Simulation summary

r2SCAN run on CaRh [No. 62] (remark: the magnetic order is undecided) finished: largest site-resolved magnetic moment = 0.31 μB, spontaneous magnetization = 0.07 T, unsigned degree of spin polarisation at EF = 8 %, energy of the lowest non-ferromagnetic order relative to the ferromagnetic state = -1 meV per magnetic atom
r2SCAN+U run on LiAg2CoF6 [P-1] finished: largest site-resolved magnetic moment = 3.09 μB, spontaneous magnetization = 0.00 T
PBE run on MnNiAs2 [No. 164] finished: largest site-resolved magnetic moment = 2.69 μB, spontaneous magnetization = 0.00 T, unsigned degree of spin polarisation at EF = 0.0 %, energy of the lowest non-ferromagnetic order relative to the ferromagnetic state = -33 meV per magnetic atom
r2SCAN run on Li2RuO3 [No. 12] (remark: the magnetic order is undecided) finished: largest site-resolved magnetic moment = 1.19 μB, spontaneous magnetization = 0.44 T, unsigned degree of spin polarisation at EF = 100 %, energy of the lowest non-ferromagnetic order relative to the ferromagnetic state = 1 meV per magnetic atom
r2SCAN run on TiMn2B4 [No. 71] finished: largest site-resolved magnetic moment = 2.35 μB, spontaneous magnetization = 0.90 T, unsigned degree of spin polarisation at EF = 2 %, energy of the lowest non-ferromagnetic order relative to the ferromagnetic state = 24.3 meV per magnetic atom
r2SCAN run on Ca2La2Sb3 [No. 199] finished: largest site-resolved magnetic moment = 0.20 μB, spontaneous magnetization = 0.05 T, unsigned degree of spin polarisation at EF = 80 %, energy of the lowest non-ferromagnetic order relative to the ferromagnetic state = 10 meV per magnetic atom
r2SCAN+U+rVV10 run on InCrO3 [No. 161] (remark: the magnetic order is undecided) finished: largest site-resolved magnetic moment = 2.45 μB, spontaneous magnetization = 0.64 T, energy of the lowest non-ferromagnetic order relative to the ferromagnetic state = 0.0 meV per magnetic atom; vs experiment: InCrO3 (Pnma): ordered moment = 2.5 μB (for Cr, at 1.5 K, by neutron diffraction, on a polycrystal)
r2SCAN+rVV10 run on LiGdCl4 [No. 88] (remark: the magnetic order is undecided) finished: largest site-resolved magnetic moment = 6.97 μB, spontaneous magnetization = 0.60 T, energy of the lowest non-ferromagnetic order relative to the ferromagnetic state = 0.0 meV per magnetic atom
HSE06 run on Li2UF6 [No. 157] finished: largest site-resolved magnetic moment = 1.68 μB, spontaneous magnetization = 0.00 T, energy of the lowest non-ferromagnetic order relative to the ferromagnetic state = -1 meV per magnetic atom
r2SCAN run on NbP3 [No. 62] finished: largest site-resolved magnetic moment = 0.63 μB
r2SCAN+rVV10 run on CsU2Se6 [No. 71] (remark: the magnetic order is undecided) finished: largest site-resolved magnetic moment = 2.01 μB, spontaneous magnetization = 0.18 T, unsigned degree of spin polarisation at EF = 37 %, energy of the lowest non-ferromagnetic order relative to the ferromagnetic state = 0.0 meV per magnetic atom
r2SCAN run on InHfS2 [No. 194] (remark: the magnetic order is undecided) finished: largest site-resolved magnetic moment = 0.18 μB, spontaneous magnetization = 0.00 T, unsigned degree of spin polarisation at EF = 0.0 %, energy of the lowest non-ferromagnetic order relative to the ferromagnetic state = -1 meV per magnetic atom
r2SCAN run on hübnerite (MnWO4) finished: largest site-resolved magnetic moment = 4.08 μB, spontaneous magnetization = 0.00 T, energy of the lowest non-ferromagnetic order relative to the ferromagnetic state = -22 meV per magnetic atom; vs experiment: ordered moment = 4.6 μB (for Mn, at a low temperature, by neutron powder diffraction, on a polycrystal)
r2SCAN run on FeSbTe [No. 14] finished: largest site-resolved magnetic moment = 1.51 μB, spontaneous magnetization = 0.00 T, unsigned degree of spin polarisation at EF = 0.0 %, energy of the lowest non-ferromagnetic order relative to the ferromagnetic state = -108 meV per magnetic atom
r2SCAN+rVV10 run on Y3CdC [Pm-3m] finished: largest site-resolved magnetic moment = 0.19 μB, spontaneous magnetization = 0.10 T, unsigned degree of spin polarisation at EF = 76 %
r2SCAN run on BaGa [No. 63] (remark: the magnetic order is undecided) finished: largest site-resolved magnetic moment = 0.10 μB, spontaneous magnetization = 0.09 T, unsigned degree of spin polarisation at EF = 5 %, energy of the lowest non-ferromagnetic order relative to the ferromagnetic state = 3.7 meV per magnetic atom